Computed values

Formula	Space group	System	Functional	Remark	Result	experimental value
SrCuO6I	P312, #149	-	r2SCAN0	-	calculated largest gap near EF 3.740 eV; calculated energy separation between the highest filled and lowest empty states 3.740 eV; maximum atom-resolved spin moment 1.079 μB	-
Cd4Hg3S6Se	Cm, #8	gallium-on-cadmium substitution (site 4 of 4), 12.5% Ga	r2SCAN+D3(BJ)	-	calculated largest gap near EF 0.453 eV; calculated energy separation between the highest filled and lowest empty states 0.000 eV	-
MgHg3S4	P-43m	Cl substituting for S, 1 in 32	DFT-HSE06	-	calculated largest gap near EF 1.304 eV; calculated energy separation between the highest filled and lowest empty states 0.000 eV	-
normal spinel magnesium aluminum oxide	-	selenium-on-oxygen substitution, 1 in 32	DFT-HSE06	-	calculated largest gap near EF 5.312 eV; calculated energy separation between the highest filled and lowest empty states 5.312 eV	-
ordered Sn0.375Si0.625	Pmm2, #25	neutral antisite silicon on the tin sublattice (site 1 of 3), 32-atom cell	DFT-HSE06	-	calculated largest gap near EF 0.416 eV; calculated energy separation between the highest filled and lowest empty states 0.416 eV	-
LaYTl2S4	P2/m, #10	arsenic-on-sulfur substitution (next to 2 La, 3 Tl and 1 Y), 1 in 16	DFT-PBEsol	doubtful: the moment doesn't fit the electron count, so bands are partly filled on this k-mesh	calculated largest gap near EF 1.190 eV; calculated energy separation between the highest filled and lowest empty states 0.000 eV	-
Ag3SiF7	Cm, #8	-	HSEsol	doubtful	calculated largest gap near EF 2.757 eV	-
Na3InCl6	R-3, #148	tellurium-on-chlorine substitution, 1 in 18	DFT-HSE06	-	calculated largest gap near EF 1.836 eV; calculated energy separation between the highest filled and lowest empty states 1.540 eV; total spin moment per cell 1 μB; maximum atom-resolved spin moment 0.614 μB	-
La2Sn2O7	Fd-3m	Si substituting for Sn, 1 in 8	DD-RSH-CAM	-	calculated largest gap near EF 5.758 eV; calculated energy separation between the highest filled and lowest empty states 5.758 eV	undoped La2Sn2O7 (pyrochlore, Fd-3m): band gap 4.5 eV
Cd4HgZnS6	P3m1, #156	neutral lithium interstitial defect, 36-atom cell	WC	-	calculated largest gap near EF 0.655 eV; calculated energy separation between the highest filled and lowest empty states 0.000 eV	-
Cs2NaMnH6	P-3m1	neutral H vacancy, 30-atom cell	DFT-HSE06	doubtful	calculated largest gap near EF 1.976 eV	-
wolframite-type MgMoO4	P2/c	In substituting for Mg, 1 in 4	DFT-r2SCAN	-	calculated largest gap near EF 2.460 eV; calculated energy separation between the highest filled and lowest empty states 0.117 eV	undoped MgMoO4 (C2/m): band gap 4.97 eV (single crystal, optical absorption edge)
RbTlIn2I4	P2/m, #10	neutral antisite indium on the thallium sublattice, 32-atom cell	DFT-HSE06	-	calculated largest gap near EF 2.505 eV; calculated energy separation between the highest filled and lowest empty states 2.505 eV	-
MgAl2Se4	I-4, #82	neutral native aluminum interstitial, 35-atom cell	PBEsol+D3(BJ)	-	calculated largest gap near EF 1.202 eV; calculated energy separation between the highest filled and lowest empty states 0.000 eV	-
HfSeHBr	-	neutral hafnium vacancy defect in a sheet, 36-atom cell	DFT-HSE06	-	calculated largest gap near EF 2.127 eV; calculated energy separation between the highest filled and lowest empty states 1.147 eV	-
wolframite-type scandium niobate	P2/c, #13	arsenic-on-scandium substitution, 1 in 4	DFT-HSE06	-	calculated largest gap near EF 3.560 eV; calculated energy separation between the highest filled and lowest empty states 3.560 eV	ScNbO4 (P2/c): optical gap 4.8 eV (from a fit with excitons, not a Tauc plot, at room temperature, by diffuse reflectance, on a powder)
In2Ga2SeTe3	P3m1, #156	neutral antisite gallium on the indium sublattice (site 2 of 2), 32-atom cell	HSE06+D3(BJ)	-	calculated largest gap near EF 0.473 eV; calculated energy separation between the highest filled and lowest empty states 0.473 eV	-
PbB2O3F2	P31m, #157	-	vdW-DF-C09	-	calculated largest gap near EF 5.300 eV; calculated energy separation between the highest filled and lowest empty states 5.300 eV	-
Ba4N2HI	R-3m	Cl substituting for I, 1 in 4	DFT-HSE06	-	calculated largest gap near EF 1.972 eV; calculated energy separation between the highest filled and lowest empty states 1.972 eV	-
Ca3Mn2O7	Cmc2_1, #36	-	DFT-HSE06	not the ground state	calculated largest gap near EF 1.900 eV; calculated energy separation between the highest filled and lowest empty states 1.900 eV; maximum atom-resolved spin moment 2.689 μB	band gap 1.29 eV (polycrystal, 295 K, diffuse reflectance)
β-magnesium silicide	-	zirconium-on-magnesium substitution, 3.85% Zr	r2SCAN+D3(BJ)	doubtful: the cells may be in different spin or electronic states, so their differences needn't come from the stated change	calculated largest gap near EF 0.651 eV	undoped Mg2Si (Fm-3m): band gap 0.77 eV (extrapolated to 0 K)
Mg3Hg2ZnTe6	P3m1	Se substituting for Te (next to 4 Hg), 1 in 18	DFT-HSE06	-	calculated largest gap near EF 0.956 eV; calculated energy separation between the highest filled and lowest empty states 0.956 eV	-
orthorhombic beryllium silicon nitride	-	germanium-on-beryllium substitution, 1 in 8	DFT-HSE06	-	calculated largest gap near EF 2.892 eV; calculated energy separation between the highest filled and lowest empty states 2.349 eV	-
Mg2TeO5	C2/c, #15	indium-on-magnesium substitution, 25% In	LAK	-	calculated largest gap near EF 2.165 eV; calculated energy separation between the highest filled and lowest empty states 0.000 eV	-